Calculated properties

KLiMnCl6 in P312; HSE06; theoretical VBM–CBM gap 2.43 eV
orthorhombic ordered Al2Se2Te0.5S0.5 in Pmm2, no. 25, ε_biax = -1.5% in the (100) plane; r²SCAN; volume 27.4 Å³ per atom
cubic NiSi2 in Fm-3m, no. 225, ε_biax = +1.5% in the (001) plane; rSCAN; mean density of states in a window of roughly ±0.2 eV centred on E_F 0.272 states/eV per atom; mean carrier speed at the Fermi energy 7.211 10⁵ m/s
orthorhombic CoMn2Pd3Pt2 in Amm2, no. 38, at 5 gigapascals; PET-OMat-S (machine-learned potential); volume 14.0 Å³ per atom
monoclinic AlAs6In5 in Pm, no. 6; r²SCAN; volume 27.4 Å³ per atom
orthorhombic CO2 in Pbcn, no. 60, at 4.5 gigapascals; DD-r2SCANH; theoretical direct gap E_g,dir 11.63 eV
triclinic AlPSe2Te2 in P1, no. 1; PBEsol; Hill-averaged shear modulus G_H 12.16 GPa; Young's modulus E in the Hill approximation 30.60 GPa; polycrystalline Poisson's ratio ν (Hill average) 0.258; longitudinal wave velocity of the polycrystalline aggregate 2.843 km s⁻¹; transverse sound velocity v_t of the polycrystalline aggregate 1.624 km s⁻¹
trigonal Al2BIn3P6 in P3m1, no. 156; PBEsol; volume 21.4 Å³ per atom
triclinic C6H2B2Cl2O4 in P-1, no. 2, at 1 gigapascals; r2SCAN+D4; volume 11.9 Å³ per atom; vs expt.: C6H2B2Cl2O4 (P-1) at ambient pressure: volume = 13.04 Å³/atom (100 K, diffraction)
monoclinic Pb5SrTe6 in C2/m, no. 12, ε_biax = -1.5% in the (001) plane; MACE-MPA-0 (machine-learned potential); energy relative to the unstrained structure 2.633 meV per atom; half-trace of the in-plane stress tensor (compression negative) -0.788 GPa
perovskite CrO3Y, +0.8% uniaxial strain parallel to [100]; r²SCAN (remark: not the ground state); net spin moment 0.60 Bohr magnetons per atom
CoZn13 in C2/m; LDA; mean density of states in a window of roughly ±0.4 eV centred on E_F 0.196 states/eV per atom
ZrP2O6H2 in P-3m1, on the lattice of ZrP2O6F2; DD-RSH-CAM; theoretical direct gap E_g,dir 8.495 eV
tetragonal In5LaRe in P4/mmm, no. 123; TM; formation energy -0.12 eV/atom
rhombohedral Ni2Si3Ti in R3m, no. 160, at 4.5 gigapascals; r²SCAN; volume 13.3 Å³ per atom
trigonal CdHg2Te3 in P-3m1, no. 164; HSE06; theoretical VBM–CBM gap 0.00 eV